We ran optPBE-vdW on the neutral hydrogen interstitial in rhombohedral FeLaCa2O6 (R-3) (supercell size: 40 atoms) (remark: not the ground state; doubtful: the moment doesn't fit the electron count, so bands are partly filled on this k-mesh) and found that its calculated widest DOS gap near the Fermi level EF is 0.647 eV and its calculated occupied-unoccupied gap is 0.000 eV. We ran WC on cadmium replacing gallium in chalcopyrite GaCuTe2 (1/10 substitution) and found that its calculated widest DOS gap near the Fermi level EF is 0.288 eV and its calculated occupied-unoccupied gap is 0.000 eV. In experiments on undoped GaCuTe2 (I-42d), the band gap is 1.2 eV.